Calculated properties

## Hf₂VGe₂ (space group P4/mbm, tetragonal)
DFT-PBEsol results
formation energy from the elements: -0.65 eV per atom

## TiRuAl (space group Amm2), -3% uniaxial strain along [001]
PET-OMAD-S (machine-learned potential) results
E_strained − E_unstrained: 8.924 meV per atom
uniaxial tensile stress (negative in compression): -6.432 GPa

## Zn₄Mg₃Se₃Te₄ (space group R3m, rhombohedral)
vdW-DF2 results
computed lowest direct band-gap energy E_dir: 0.413 eV

## HfNi₇ (space group P6̄m2, hexagonal)
DFT-PBEsol results
incompressibility: 209 GPa

## MnFe₅Al₄ (space group P4/mmm, tetragonal)
DFT (LDA) results
magnetic moment per atom: 0.36 Bohr magnetons per atom

## antiperovskite Yb3AlC (space group Pm-3m)
DFT-PBEsol results
Hill shear modulus: 11.06 GPa
polycrystalline Young's modulus (Hill): 30.63 GPa
c11: 49.70 GPa
c12: 41.21 GPa
c44: 20.54 GPa
Poisson's ratio (Hill): 0.384

## C₁₀H₁₀O₄Se₂ (space group P1̄, triclinic), same cell size and shape as C₁₀H₁₀O₄S₂
r2SCAN+rVV10 results
computed lowest direct band-gap energy E_dir: 3.129 eV

## Zn4NiCuGa2 (space group P4/mmm)
MS1 results
remark: doubtful
electronic density of states near the Fermi level (within about 0.2 eV): 0.296 states/eV per atom

## Fe₂Ni₃Ge (space group P3̄m1, trigonal)
DFT-PBEsol results
cell volume per atom: 11.2 Å³ per atom

## Ba₂Sc₂O₅ (space group Pbam, orthorhombic), 2 GPa
RS-DDH results
computed band gap E_g: 4.78 eV

## Ga₂TeS (space group P3m1, trigonal), 17% unlike-species pairs, P3m1 ordering
DFT (LDA) results
remark: doubtful: it includes the strain energy of another functional's geometry
energy per atom referenced to the P63mc atomic arrangement: 0.629 meV per atom

## Sn5S7 (space group P-3m1), +1.6% biaxial strain in the (0001) plane
r2SCAN+rVV10 results
ε_⊥ (normal to the (0001) plane): -1.928 %

## TaTe2 (space group Fmm2)
HSE06+D3(BJ) results
cell volume per atom: 24.8 Å³ per atom
measured: TaTe2 (C2/m): volume 26.32 Å³/atom (diffraction)

## MnBBiO (space group Pmc21)
hybrid DFT (HSE06) results
magnetic moment per atom: 0.00 Bohr magnetons per atom

## Pd₉AuSn₂ (space group P4/mmm, tetragonal)
hybrid DFT (HSE06) results
electronic density of states near the Fermi level (within about 0.4 eV): 0.452 states/eV per atom
Hill shear modulus: 43.20 GPa
polycrystalline Young's modulus (Hill): 119.1 GPa
c11: 196.4 GPa
c12: 149.8 GPa
c13: 142.9 GPa

## TiAlB₄ (space group P6/mmm, hexagonal), +3% (112̄0) biaxial strain
DFT (r2SCAN) results
ε_⊥ (normal to the (112̄0) plane): -0.487 %